| formula | symmetry | system | functional | remark | result | experiment |
|---|---|---|---|---|---|---|
| InCrS3 | - | sheet | HSEsol | - | conduction band minimum below the vacuum level 4.81 eV | - |
| avogadrite (KBF4) | Pnma | (010) surface, 8.2 Å film | DFT-HSE06 | - | average distance from each atom to its closest neighbor 1.608 angstrom; slab thickness d between the centres of the outermost atoms 7.719 angstrom; closest atom–atom distance 1.381 angstrom | - |
| cubic titanium dihydride | - | - | MACE-MPA-0 (machine-learned potential) | - | volume per atom 7.1 Å³ per atom | volume = 7.42 Å³/atom (diffraction) |
| Cs2Pb2STe2 | C2/m, no. 12 | neutral Pb on the S site, 28 atoms per supercell, pure elements as reference | DFT (LDA) | doubtful: it includes the strain energy of another functional's geometry | defect formation enthalpy ΔH_f 3.37 eV | - |
| Zr2Ti4MoN7 | C2/m | (001) surface, 13.5 Å film | DFT-PBEsol | - | electron work function 2.36 eV | - |
| SrTe4Y2 | P2/m, no. 10 | neutral Sr vacancy, 28 atoms per supercell, pure elements as reference | DFT (LDA) | doubtful: it includes the strain energy of another functional's geometry | defect formation enthalpy ΔH_f 5.02 eV | - |
| AgPb2ClBr4 | C2/m | - | DFT-r2SCAN | - | volume per atom 28.3 Å³ per atom | - |
| Ca3In3Zn8 | C2/m, no. 12 | neutral In vacancy (8-fold site), supercell of 28 atoms | DFT-r2SCAN | - | mean outward relaxation of the nearest neighbours around the defect -0.050 angstrom; maximum host-atom displacement 0.180 angstrom | - |
| AuCuMg3PdY3 | P3, no. 143 | neutral Y interstitial, 27 atoms per supercell, pure elements as reference | r2SCAN+SOC | doubtful: it includes the strain energy of another functional's geometry | defect formation enthalpy ΔH_f 2.95 eV | - |
| MoCo3Ni4 | I4/mmm | (100) surface, 3.5 Å film | DFT-PBEsol | doubtful | average DOS within approximately ±0.2 eV of the Fermi level 1.139 states/eV per atom; spin polarization near E_F -32.19 %; highest spin magnetic moment among all atomic sites 1.809 μ_B | - |
| strontium orthostannate | Pbam, no. 55 | Sn-site In, 1 in every 4 substituted | r2SCAN+D3(BJ) | - | net spin magnetic moment per cell 1 μ_B; highest spin magnetic moment among all atomic sites 0.161 μ_B | - |
| lithium niobite (LiNbO2) | - | Nb-site Na, 1 in every 8 substituted | r2SCAN+rVV10 | doubtful: the moment doesn't fit the electron count, so bands are partly filled on this k-mesh | net spin magnetic moment per cell 2.119 μ_B; highest spin magnetic moment among all atomic sites 0.327 μ_B | - |
| MoRu6V | Amm2, no. 38 | - | DFT-PBEsol | - | mass per unit volume 11.56 g cm⁻³; average distance from each atom to its closest neighbor 2.639 angstrom; average distance from V to its 12 nearest neighbors 2.667 angstrom; average distance from Mo to its 12 nearest neighbors 2.678 angstrom | - |
| filled skutterudite Co4Sb12Sn | - | Co-site Fe, 1 in every 8 substituted | DFT-PBEsol | - | average DOS within approximately ±0.4 eV of the Fermi level 0.345 states/eV per atom | - |
| akimotoite (magnesium metasilicate) | - | Si-site Nb, 1 in every 8 substituted | DFT-PBEsol | - | net spin magnetic moment per cell 1 μ_B; highest spin magnetic moment among all atomic sites 0.506 μ_B | - |
| WIr2Ga | P4/mmm | (110) surface, 4.0 Å film | HSEsol+SOC | doubtful: it includes the strain energy of another functional's geometry | E_surf 2.99 J/m² | - |
| CuIn2La | Cmcm, no. 63 | (110) surface, slab thickness = 8.3 Å | DFT-HSE06 | doubtful: it includes the strain energy of another functional's geometry | E_surf 1.02 J/m² | - |
| MoSi2-type Ti2Pd | I4/mmm | (101) surface, 5.9 Å film | mBEEF | - | electron work function 3.49 eV | - |
| Cu4Pd5W | P4/mmm, no. 123 | (110) surface, slab thickness = 5.9 Å | r2SCAN+SOC | doubtful: it includes the strain energy of another functional's geometry | E_surf 1.92 J/m² | - |
| Ba3O9Sc2W | P-3m1, no. 164 | neutral H interstitial, supercell of 30 atoms | DFT-HSE06 | doubtful: the k-mesh, or the interpolation on it, may be too coarse | calculated widest gap in the density of states around E_F 3.655 eV | - |
| CuGaGe | F-43m | (110) surface, 6.1 Å film | DFT (LDA) | - | electron work function 4.75 eV | - |
| B4AlP3As2 | Imm2 | - | DFT-PBEsol | - | volume per atom 14.0 Å³ per atom | - |
| Ba3LiO9Ru2 | P-3m1, no. 164 | neutral Ba vacancy (site 1 of 2), supercell of 30 atoms | DFT-PBEsol | - | average DOS within approximately ±0.4 eV of the Fermi level 0.558 states/eV per atom | - |
| CdHg5SeTe5 | P1 | Cl substituting for Te (site 1 of 5), 1 in 10 | DFT-PBEsol | - | ΔE_sub -0.33 eV | - |
| Au4In3Sb | Pmm2 | Hg substituting for Au (next to 2 Au, 3 In and 4 Sb), 1 in 16 | DFT-r2SCAN | - | average DOS within approximately ±0.4 eV of the Fermi level 0.318 states/eV per atom | - |
| GaNi4Pt4 | I4/mmm, no. 139 | - | DFT-PBEsol | - | lowest q = 0 optical phonon frequency ν_opt (minus sign if imaginary) 99.57 cm^-1 | - |
| rock-salt hafnium mononitride | - | Hf-site Re, 1 in every 16 substituted | DFT-HSE06 | - | average DOS within approximately ±0.4 eV of the Fermi level 0.259 states/eV per atom | - |
| Re2SSeTe2 | P-1, no. 2 | nanosheet, 1-layer | mBEEF | - | ionization energy 5.26 eV | - |
| S2Se2VW | P1, no. 1 | neutral vanadium vacancy (next to 1 S and 5 Se), supercell of 24 atoms | DFT (LDA) | - | average DOS within approximately ±0.4 eV of the Fermi level 0.401 states/eV per atom | - |
| GaGeLaPd2 | P4/nmm, no. 129 | (100) surface, slab thickness = 4.3 Å | DFT-PBEsol | - | E_surf 1.26 J/m² | - |
| GeSc5Te5 | P-1, no. 2 | Te-site I (site 3 of 3), 1 in every 15 substituted | PET-OMAD-S (machine-learned potential) | - | ΔE_sub 0.26 eV | - |
| Ag2AlBSe4 | I-4, no. 82 | - | DFT-r2SCAN | doubtful | hole eff. mass (directional harmonic avg.) 0.752 mₑ | - |